With PBE+U, we obtain for Eu<sub>2</sub>Au<sub>2</sub>In intermetallic in P4/mbm a largest single-site spin moment (m<sub>max</sub>) of 6.750 μ_B. With GGA-PBE, we obtain for Sc2GaAlN4 in Cm (-3% biaxial strain in the (001) plane) a cell parameter a of 9.918 Å, a unit cell dimension b of 2.992 Å, a unit cell dimension c of 5.511 Å, a ρ<sub>calc</sub> of 4.968 g/cm3, a mean nearest-neighbour (NN) spacing of 2.069 Å and a min. N–1NN distance of 2.020 Å. Calculations on titanium(II) oxide (TiO) in Pm-3m with GGA-PBE yield a N(E) within ~0.2 eV of E<sub>F</sub> of 0.835 states/eV per atom. Calculations on SnPbCd2Zn4Te8 in Pm with PET-MAD-S 1.6 (machine-learned potential) yield a cell volume per atom of 32.8 Å³ per atom. In the lab, unstrained SnS (orthorhombic, Pnma) shows a band gap of 1.08 eV. With revPBE, we obtain for stannous sulfide (SnS) in Pnma (-0.8% biaxial strain parallel to (010)) (remark: doubtful: the k-points may have missed a band edge, or a crossing of bands) a computed band-gap energy of 0.71 eV. Calculations on indium gallium aluminum phosphide (InGaAlP<sub>3</sub>) in P3m1 (biaxially strained by +3% in the (0001) plane, cell otherwise fixed) with HSEsol yield a computed band-gap energy of 1.59 eV. Calculations on ordered Cd<sub>0.5</sub>Hg<sub>0.5</sub>ZrS<sub>3</sub> in R32 (+0.8% biaxial strain parallel to (0001)) with GGA-PBEsol yield a cell parameter a of 6.660 Å, a unit cell dimension c of 17.32 Å, a ρ<sub>calc</sub> of 5.151 g/cm3, a mean nearest-neighbour (NN) spacing of 2.496 Å, a min. Cd–1NN distance of 2.484 Å and a longest Cd bond length in the first coordination shell of 2.484 Å. With GGA-PBE, we obtain for TiTa intermetallic in Pmmn a N(E) within ~0.2 eV of E<sub>F</sub> of 1.080 states/eV per atom. With GGA-PBE, we obtain for HfFePd in P-62c a largest single-site spin moment (m<sub>max</sub>) of 2.520 μ_B. With GGA-PBE, we obtain for cubic perovskite SrCoO3 in Pm-3m (no spin) (remark: doubtful) a N(E) within ~0.4 eV of E<sub>F</sub> of 1.278 states/eV per atom. With GGA-PBE, we obtain for ordered Mg<sub>0.5</sub>Zn<sub>0.5</sub>Al<sub>2</sub>O<sub>4</sub> in F-43m a cell parameter a of 8.172 Å, a ρ<sub>calc</sub> of 3.963 g/cm3, a mean nearest-neighbour (NN) spacing of 1.939 Å, a min. O–1NN distance of 1.932 Å and a longest O bond length in the first coordination shell of 1.973 Å. Calculations on Sm<sub>5</sub>Co<sub>2</sub>Al<sub>4</sub> intermetallic in Pbam with GGA-PBE yield an E<sub>f</sub> of -0.33 eV atom⁻¹. With LDA, we obtain for NbWSe2Te2 in P3m1 a cell volume per atom of 22.3 Å³ per atom. With RPBE, we obtain for AgLiH<sub>2</sub>O<sub>2</sub> in Pm a cell volume per atom of 12.7 Å³ per atom. With r²SCAN, we obtain for AgCuNiSn intermetallic in R3m (pressurized to 10 GPa) a cell volume per atom of 14.1 Å³ per atom. With GGA-PBEsol, we obtain for CoNi3Si2 in Pmc21 (+1.5% shear strain between [100] and [010]) a computed band-gap energy of 0.00 eV. Calculations on ordered RuCl1.5Br1.5 in Amm2, #38 with vdW-DF-C09 yield a lowest optical phonon frequency at Γ (imaginary shown as negative) of 82.36 cm-1. With LDA, we obtain for ordered Zr<sub>0.5</sub>Ti<sub>0.5</sub>N in P4/mmm (-1.5% [001] uniaxial strain) a computed band-gap energy of 0.00 eV. Calculations on MoSTe in R3m (+2% axial strain along [1-100] at fixed cross-section) with LDA yield a computed direct gap E<sub>g</sub>,dir of 1.318 eV. With GGA-PBE, we obtain for Ni21B6Ge2 in Fm-3m a cell parameter a of 10.46 Å. With GGA-PBE, we obtain for magnesium beryllium selenide (MgBeSe<sub>2</sub>) in P6<sub>3</sub>mc an electron effective mass of 0.21 m₀. In the lab, Sn (I41/amd) shows a volume of 27.06 Å³/atom (298 K, diffraction). Calculations on elemental tin (Sn) in P6<sub>3</sub>/mmc with PET-OMat-S (machine-learned potential) yield a cell volume per atom of 36.8 Å³ per atom. Calculations on hafnium niobium nickel silicide (Hf<sub>2</sub>NbNiSi<sub>4</sub>) in Pm with MACE-MPA-0 (machine-learned potential) yield an E<sub>f</sub> of -0.57 eV atom⁻¹. With GW (G₀W₀@PBE), we obtain for ordered Ge<sub>0.25</sub>Si<sub>0.75</sub> in P3m1 (+1% biaxial strain parallel to (10-10)) a computed band-gap energy of 0.76 eV. Calculations on Ga<sub>4</sub>N<sub>3</sub>P in P3m1 with r2SCAN+rVV10 (remark: doubtful: it includes the strain energy of another functional's geometry) yield an E<sub>f</sub> of -0.47 eV atom⁻¹. With rev-vdW-DF2, we obtain for Ag<sub>2</sub>CoAl intermetallic in P4/mmm (pressurized to 6 GPa) a lowest optical phonon frequency at Γ (imaginary shown as negative) of 89.42 cm-1. Measurements on LiGaO2 (Pna21) find a band gap of 5.6 eV (powder, optical band gap). With PW91, we obtain for alpha-LiGaO2 in R-3m a computed direct gap E<sub>g</sub>,dir of 3.800 eV. With LDA, we obtain for TaRu<sub>3</sub> intermetallic in Pm-3m (+0.5% [110] uniaxial strain) a cell volume per atom of 14.0 Å³ per atom. Calculations on Cu<sub>3</sub>Al<sub>3</sub>N<sub>2</sub>F<sub>6</sub> in P-4m2 with PET-MAD-S 1.6 (machine-learned potential) yield a lowest optical phonon frequency at Γ (imaginary shown as negative) of 10.68 cm-1. Experimentally, unstrained PbFe0.5Nb0.5O3 (alloy, rhombohedral perovskite, R3) has an ordered moment of 2.55 μB (polycrystal, for Fe, 4.2 K, neutron diffraction). Calculations on Pb2FeNbO6 in P4/mmm (+2.4% biaxial strain in the (001) plane) with revPBE (remark: not the ground state) yield a N(E) within ~0.2 eV of E<sub>F</sub> of 0.239 states/eV per atom, a DOS spin polarization near E<sub>F</sub> of -34.76 % and a largest single-site spin moment (m<sub>max</sub>) of 3.489 μ_B. Calculations on Fe<sub>2</sub>CoPtNi<sub>8</sub> intermetallic in Amm2 with PET-OMat-S (machine-learned potential) yield a bulk modulus K of 190 GPa. Calculations on wurtzite gallium monoarsenide (-0.75% [0001] uniaxial strain) with r²SCAN yield an E(ε) − E(0) of 0.638 meV per atom and a uniaxial stress σ (positive in tension) of -1.187 GPa.